Simulation summary

| Compound | Space group | System | lab value | Method | Remark | V/N [A^3/atom] |
|---|---|---|---|---|---|---|
| In$_6$Se$_5$S | Cm | - | - | PBE+D3(BJ) | - | 28.5 |
| GaAlO3 | R32 | -1.2% biaxial strain in the (10-10) plane | - | MACE-MPA-0 (machine-learned potential) | - | 9.2 |
| K$_3$ScCl$_6$ | Fm-3m | - | - | DFT-PBEsol | - | 30.7 |
| Ru$_2$Al$_3$ | I4/mmm | - | - | DFT (r2SCAN) | - | 13.5 |
| PtPdSi | P-62m | biaxial ε$_∥$ = -0.5%, (0001) plane | - | SevenNet-l3i5 (machine-learned potential) | - | 14.7 |
| ordered AlP$_{0.5}$As$_{0.5}$ | R3m | biaxial ε$_∥$ = +1%, (0001) plane | - | r²SCAN+D3(BJ) | - | 21.8 |
| Hf$_2$TiVN$_4$ | Cmmm | - | - | SCAN | doubtful | 10.6 |
| AgNbS$_3$ | R3c | - | - | DFT-PBEsol | - | 19.6 |
| NiCo$_2$Sn$_2$ | P3m1 | - | - | MACE-MPA-0 (machine-learned potential) | - | 15.6 |
| ordered In$_{0.4}$Ga$_{0.2}$Al$_{0.4}$As | Imm2 | - | - | PET-OMat-S (machine-learned potential) | - | 25.8 |
| MgMnB | P6$_2$22 | - | - | DFT-PBE | - | 12.0 |
| La$_3$AgSiS$_7$ | P6$_3$ | biaxial ε$_∥$ = -1%, (0001) plane | unstrained La3AgSiS7 (P63): volume = 22.67 Å³/atom (293 K, diffraction) | SevenNet-l3i5 (machine-learned potential) | - | 22.9 |
| tetragonal germanium dioxide | - | biaxial ε$_∥$ = +2.4%, (001) plane | unstrained GeO2 (P42/mnm): volume = 9.23 Å³/atom (diffraction) | rigid-ion Morse (force field) | - | 9.7 |
| TaGe | F-43m | - | - | DFT (r2SCAN) | - | 24.6 |
| In | Pm-3m | - | In (I4/mmm): volume = 26.14 Å³/atom (diffraction) | SCAN | - | 27.3 |
| cadmium metastannate | R3m | - | - | DFT (r2SCAN) | - | 13.4 |
| ordered MnSe$_{0.75}$Te$_{0.25}$ | Pmm2 | -3.6% strain applied along the [100] axis | - | MACE-MPA-0 (machine-learned potential) | - | 20.7 |
| thortveitite-type magnesium pyrophosphate | - | - | volume = 10.69 Å³/atom (diffraction) | DFT-PBEsol | - | 10.7 |
| MnCoAs$_6$P$_2$ | P-31c | - | - | DFT-PBE | - | 16.6 |
| KBiTe$_2$ | R-3m | - | - | DFT-PBE | - | 38.0 |
| InBeP | P4/nmm | - | - | DFT-PBE | - | 18.2 |
| rock-salt titanium nitride | - | - | volume = 9.49 Å³/atom (diffraction) | DFT (r2SCAN) | - | 9.5 |
| wurtzite SnC | P63mc | - | - | DFT-PBE | - | 16.4 |
| Sc$_3$AlO$_6$ | R3 | - | - | SevenNet-0 (machine-learned potential) | - | 11.1 |